Computed values

With DFT-PBEsol, we obtain for HfCo8 [I4/mmm, tetragonal] a theoretical VBM–CBM gap of 0.00 eV.
Calculations on Pb2CdSn2S5 [R-3m, rhombohedral] with PET-OMat-S (machine-learned potential) yield a C44 of 14.05 GPa, a VRH Poisson's ratio of 0.424, a longitudinal acoustic velocity (polycrystalline average) of 3.301 km s⁻¹, a polycrystalline shear wave velocity of 1.199 km s⁻¹ and a Debye characteristic temperature from elastic data of 138.8 K.
Calculations on ScB6As7 [R3] (on the lattice of AlB6As7) with GW (G0W0@HSE06) yield a theoretical minimum direct energy gap of 2.454 eV.
With DFT-PBEsol, we obtain for calcium fluosilicate [R-3, rhombohedral] (-2% uniaxial strain along [0001]) (remark: doubtful: the pseudopotential, basis or grid may have caused an error) a strain-induced change in total energy of 0.442 meV/atom.
With DFT-PBEsol, we obtain for Sn3P4 [P-43m, cubic] (+1.6% biaxial strain in the (111) plane) a CBM effective mass of 0.32 mₑ.
Calculations on SnGe2S4Te2 [Cm, monoclinic] with r²SCAN+rVV10 yield a near-Fermi-level density of states (DOS, window half-width ≈ 0.2 eV) of 0.181 states/eV per atom.
Calculations on C2H7NS [Cc, monoclinic] with DFT-HSE06 yield a theoretical minimum direct energy gap of 4.919 eV and a hole effective mass mh* harmonically averaged over directions of 1.305 mₑ.
With DFT-r2SCAN, we obtain for CaCoNi2Ga4 [R-3m, rhombohedral] a near-Fermi-level density of states (DOS, window half-width ≈ 0.2 eV) of 0.507 states/eV per atom.
With rev-vdW-DF2, we obtain for MgSe [R-3m] a V/N of 29.2 A^3/atom.
With vdW-DF-cx, we obtain for CrCo3 [Pmmn] a near-Fermi-level density of states (DOS, window half-width ≈ 0.2 eV) of 1.065 states/eV per atom, a spin polarization near the Fermi level of -3.70 % and a largest local spin magnetic moment μ_spin of 0.552 Bohr magnetons.
With PBE+U, we obtain for KNi4O5F [Cmmm, orthorhombic] an E_f of -1.03 eV atom⁻¹.
Calculations on SC16 gallium monoarsenide (+2.4% biaxial strain in the (001) plane) with DFT-r2SCAN yield a strain-induced change in total energy of 10.73 meV/atom and an average in-plane stress (tensile positive) of 3.317 GPa.
Calculations on Ba8Cd3Cu3Zn2 [P1, triclinic] with SevenNet-l3i5 (machine-learned potential) (remark: doubtful: it relaxed to a cell whose proportions differ from the given one's by over 8%) yield an E_f of -0.19 eV atom⁻¹.
Calculations on BaPb2 [P-3m1, trigonal] with WC yield an E_f of -0.56 eV atom⁻¹.
Calculations on LaAlO [P4/nmm] with DFT-PBEsol yield an E_f of -1.94 eV atom⁻¹.
With DFT-PBEsol, we obtain for CaLa2GeO6 [R-3] a CBM effective mass of 1.50 mₑ.
Calculations on BeCdSi2As4 [I-4] with DFT-HSE06 yield a theoretical VBM–CBM gap of 1.83 eV.
Calculations on LuAl2GaN4 [Cmmm] with SevenNet-l3i5 (machine-learned potential) yield a lowest optical phonon frequency at Γ (imaginary shown as negative) of 89.74 cm-1.
With DFT-PBEsol, we obtain for Ag2TiN2 [P-3m1, trigonal] a theoretical VBM–CBM gap of 0.00 eV.
With BEEF-vdW, we obtain for ordered SnTe0.5Se0.5 [P-6m2, hexagonal] a V/N of 31.9 A^3/atom.
With DFT-PBEsol, we obtain for TiVAs [P-62m, hexagonal] (on the lattice of TiCrAs) a near-Fermi-level density of states (DOS, window half-width ≈ 0.2 eV) of 1.126 states/eV per atom, a spin polarization near the Fermi level of -23.54 % and a largest local spin magnetic moment μ_spin of 0.529 Bohr magnetons.
With DFT-PBEsol, we obtain for MgRh4Al3 [Cmmm, orthorhombic] a V/N of 13.4 A^3/atom.
With DFT-HSE06, we obtain for Y2SnTe4 [Cm] (at 1 GPa) an a-axis length of 15.69 Å, a lattice parameter b of 4.355 Å, a lattice parameter c of 7.861 Å, a calculated density of 5.622 g cm⁻³, an average nearest-neighbor distance ⟨dNN⟩ of 3.015 Å and a shortest Y–neighbor distance in the first coordination shell of 3.004 Å.
With SevenNet-l3i5 (machine-learned potential), we obtain for HfTiNi2Si2 [Amm2, orthorhombic] (-1.5% biaxial strain in the (001) plane) (remark: doubtful: it relaxed to a cell whose proportions differ from the given one's by over 8%) a V/N of 14.3 A^3/atom.
With DFT-PBEsol, we obtain for Co2AsO6 [P-31m] an E_f of -1.07 eV atom⁻¹.
Calculations on C6H7NO3 [P21/m, monoclinic] (at 6 GPa) with HLE17 yield a theoretical minimum direct energy gap of 3.057 eV.
Calculations on ScP [P63/mmc] (started as NiAs type) with RPA@r²SCAN yield an E_f of -1.53 eV atom⁻¹. Experimentally, ScP (Fm-3m) has a formation enthalpy of -343 kJ/mol, or -1.78 eV/atom (298 K, Knudsen effusion at 1767-2209 K).
With DFT-r2SCAN, we obtain for MgAu8 [I4/mmm, tetragonal] (on the lattice of MgPt8) an average nearest-neighbor distance ⟨dNN⟩ of 2.742 Å and a mean distance d_avg of the 12 nearest atoms from the Au site of 2.787 Å.
Calculations on C10HgMn2O10 [P-1, triclinic] (at 1.5 GPa) with DFT-r2SCAN yield a theoretical VBM–CBM gap of 3.15 eV.
With DFT-HSE06, we obtain for In3AuAl3Ge2 [P-62m, hexagonal] a V/N of 20.1 A^3/atom.
Calculations on Co2Pt2NiAl [C2/m, monoclinic] (spins 120° spiral) with vdW-DF2 yield a magnetization M of 0.00 μB per atom.
With PET-OMat-S (machine-learned potential), we obtain for CsRbZnFeH6 [P3m1, trigonal] a Voigt–Reuss–Hill shear modulus of 14.60 GPa, a modulus of elasticity (Hill average) of 36.64 GPa, a C11 of 43.75 GPa, a C12 of 16.10 GPa, a C13 of -4.80 GPa and a C33 of 139.4 GPa.